* Co4CuIn3 in P3m1: DFT (PBEsol) volume 15 Å³ per atom
* tetragonal Ca2CoPtN in P4/mmm, tetragonal: PET-OMat-S (machine-learned potential) volume 18 Å³ per atom
* trigonal CaAt2 in P-3m1, trigonal, (0001) in-plane biaxial strain of +2%: PET-MAD-S 1.6+D3(BJ) (machine-learned potential) volume 43 Å³ per atom
* hexagonal Ni2Ge in P-62m, hexagonal: hybrid DFT (HSE06) (remark: doubtful: it relaxed to a cell whose proportions differ from the given one's by over 8%) volume 12 Å³ per atom
* rhombohedral V4W in R-3m, rhombohedral, at 4.5 GPa: DFT (r2SCAN) volume 14 Å³ per atom
* monoclinic C4H8N2O3 in P2_1, monoclinic, at 1 GPa: rVV10 volume 8 Å³ per atom [measured: C4H8N2O3 (P21) at ambient pressure: volume = 8.03 Å³/atom (90 K, diffraction)]
* antiperovskite Ti3InN: DFT (PBEsol) volume 14 Å³ per atom
* triclinic C16H4F10N4 in P-1, triclinic, at 4 GPa: r2SCAN+D3(BJ) volume 9 Å³ per atom [measured: C16H4F10N4 (P-1) at ambient pressure: volume = 10.82 Å³/atom (100 K, diffraction)]